DFT results

A neutral O interstitial in HfTi3N4 in Pm-3m (32-atom cell) was studied in DFT (LDA), where its DOS near E_F (about ±0.4 eV) equals 0.414 states/eV per atom.
Within PBE+D3, the (11-20) surface of wurtzite AlP in P63mc (7.7 Å film) is found to have an ionization potential of 5.8 eV.
Within MACE-MPA-0 (machine-learned potential), O7P2Si in P21/c, monoclinic is found to have an atomic volume of 10 A^3/atom. When O7P2Si (P63) is measured, the volume is 11.48 Å³/atom (diffraction).
A neutral Cu interstitial in Ga7P4As2Sb in P1 (28-atom cell, from the pure elements) was studied in PBEsol+D3(BJ) (remark: doubtful: it includes the strain energy of another functional's geometry), where its E_f equals 2.2 eV.
Al8Se7S in Cm was studied in PBE+D3(BJ), where its computed widest gap in the density of states around E_F equals 1.209 eV and its computed HOMO-LUMO energy gap ΔE_HL equals 1.209 eV.
Within DFT-PBEsol, hexagonal diamond Si is found to have an a-axis lattice constant of 3.826 angstrom, a cell parameter along the c axis of 6.327 angstrom, a crystallographic density D_x of 2.325 g/cc, a mean distance to the closest neighbouring atom of 2.349 angstrom and a shortest distance between non-H atoms of 2.349 angstrom. Experimentally, Si (P63/mmc) has a = 3.8, c = 6.28 Å (Si(IV), hexagonal hP4, 293 K, metastable phase). Experimentally, Si (phase not stated) has a density of 2.33 g/cm³ (77 K).
Within DFT-PBEsol, the (0001) surface of Mn3Ge in P63/mmc (8.2 Å film) is found to have a mean distance to the closest neighbouring atom of 2.409 angstrom, a film thickness measured between the outermost atomic centers of 6.565 angstrom and a shortest interatomic distance of 2.364 angstrom.
The (11-20) surface of Al3As2Sb in P3m1, trigonal (4.1 Å slab) was studied in DFT-PBE, where its computed smallest direct gap equals 1.885 eV.
A neutral missing Al atom (VAl) (site 2 of 6) in Al2AsP in Pm, monoclinic (24 atoms per supercell, pure elements as reference) was studied in rSCAN (remark: doubtful: it includes the strain energy of another functional's geometry), where its E_f equals 3.9 eV.
AlRu2Ta in P4/mmm, tetragonal was studied in DFT-PBE, where its a-axis lattice constant equals 3.117 angstrom, its cell parameter along the c axis equals 6.094 angstrom, its crystallographic density D_x equals 11.50 g/cc, its mean distance to the closest neighbouring atom equals 2.671 angstrom and its shortest interatomic distance equals 2.662 angstrom.
A neutral N vacancy (next to 3 Hf and 3 Ti) in Hf2Ti2CN3 in R-3m (32-atom cell, from the pure elements) was studied in MACE-MPA-0 (machine-learned potential), where its E_f equals 3.3 eV.
Within DFT (r2SCAN), an In-for-Ge substitution (InGe) in GeO4Zr in P4/nbm, tetragonal (1-in-4 replacement) is found to have a net spin magnetisation per cell of 1 μB and a maximum atom-resolved spin moment of 0.110 μB.
Within DFT-PBE, AsGa5P2Sb2 in P1, triclinic is found to have a harmonic mean of the directional hole effective masses of 0.071 m0 and an enthalpy of mixing ΔH_mix from the I-4 end members Ga5P4As and Ga5Sb4As of 26.72 meV/atom.
The (100) surface of SSeTi2 in Imm2, orthorhombic (8.2 Å slab) was studied in rVV10 (remark: doubtful: it includes the strain energy of another functional's geometry), where its surface energy γ equals 1.5 J/m^2.
Within r2SCAN+rVV10, a 2D sheet of 3R-MoS2 (N = 3 layers) (remark: doubtful) is found to have an ionization potential of 5.5 eV. In experiments on MoS2 (2H monolayer, P63/mmc), the ionisation energy is 6.02 eV (monolayer, UPS).
Within PW91, xenotime-type O4PSc is found to have a computed bandgap of 4.5 eV. Experiment gives it an optical gap of 7.0 eV (single crystal, excitonic).